Calculated properties

DFT-r2SCAN predicts that Cu2S [P43212] has a calculated bandgap energy of 0.89 eV. Experimentally, Cu2S (P21/c) has a band gap of 1.2 eV (p-type).
DFT-HSE06 gives VScO3 [Ibca] a calculated bandgap energy of 2.52 eV.
DFT-HSE06 predicts that Sn3SbTe2 [Pnma] has a calculated bandgap energy of 0.00 eV.
DFT-HSE06 predicts that MnTe [F-43m] has a calculated bandgap energy of 2.79 eV. When MnTe (zincblende, F-43m) is measured, the band gap is 3.2 eV (film, metastable, MBE-grown).
DFT-HSE06 predicts that CaSi7P10 [P1] has a calculated bandgap energy of 1.59 eV.
r2SCAN+rVV10 gives Bi2Ba4O [I4mm] a calculated bandgap energy of 0.86 eV.
DFT-r2SCAN gives SiSe2 [Ibam] a calculated bandgap energy of 2.31 eV. In experiments on SiSe2 (phase not stated), the band gap is 2.4 eV.
r2SCAN+rVV10 predicts that Y3GeN2 [P63/mmc] has a calculated bandgap energy of 0.00 eV.
GW (G₀W₀@r2SCAN) gives GaIn3N4 [Cm] a calculated bandgap energy of 0.88 eV.
GW (G₀W₀@HSE06) predicts that W2Rb2O7 [P21/c] has a calculated bandgap energy of 4.82 eV.
DFT-HSE06 gives NbLaNaKO5 [P4/nmm] a calculated bandgap energy of 5.07 eV.
DFT-HSE06 gives CoNb2O6 [P42/mnm] a calculated bandgap energy of 3.07 eV.
DFT-HSE06 gives GaInN2 [I-42d] a calculated bandgap energy of 1.53 eV. In experiments on In0.5Ga0.5N (alloy, wurtzite, P63mc), the band gap is 1.75 eV (film, 295 K, optical absorption).
HSE06 with spin-orbit coupling predicts that Ac6PtTe5 [C2/m] has a calculated bandgap energy of 0.00 eV.
DFT-r2SCAN predicts that N2H6AsF5 [Pnn2] has a calculated bandgap energy of 5.93 eV.
DFT-r2SCAN gives CuTm3Si3 [C2/m] (remark: 4f levels left out) a calculated bandgap energy of 0.00 eV.
DFT-HSE06 predicts that Sr2SiO4 [P-3m1] has a calculated bandgap energy of 3.93 eV.
DFT-HSE06 predicts that MgCaF4 [P2/c] has a calculated bandgap energy of 9.35 eV.
r2SCANh gives MoV3O6 [R3] a calculated bandgap energy of 1.15 eV.
DFT-HSE06 predicts that MgNa2H4 [I4/mmm] has a calculated bandgap energy of 4.56 eV.
DFT-HSE06 predicts that BaB2F8 [C2/m] has a calculated bandgap energy of 10.63 eV.
GW (G₀W₀@HSE06) predicts that AlGaN2 [P3m1] has a calculated bandgap energy of 5.01 eV.
DFT-HSE06 predicts that NaSCN [Pnma] has a calculated bandgap energy of 5.34 eV.
DFT-HSE06 predicts that NaCaAs3O9 [P-1] has a calculated bandgap energy of 5.15 eV.
DFT-HSE06 gives BeLiAsO4 [I-4] a calculated bandgap energy of 6.62 eV.
DFT-HSE06 gives ZrTeSe [P3m1] a calculated bandgap energy of 0.17 eV.
DFT-HSE06 predicts that Al4CaSrO8 [Imm2] has a calculated bandgap energy of 6.04 eV.
DFT-HSE06 predicts that BiLi2Na [Fm-3m] has a calculated bandgap energy of 0.84 eV.
DD-r2SCANH gives P4S6 [P21/m] a calculated bandgap energy of 3.50 eV.
DFT-HSE06 gives ilmenite-type SnZnO3 a calculated bandgap energy of 3.36 eV. As measured, SnZnO3 (R-3) has a band gap of 3.7 eV (powder, optical absorption).
DFT-r2SCAN gives YMn2GeC [Cmcm] a calculated bandgap energy of 0.00 eV.
DFT-HSE06 predicts that ZnCuTe2 [I-42d] has a calculated bandgap energy of 0.00 eV.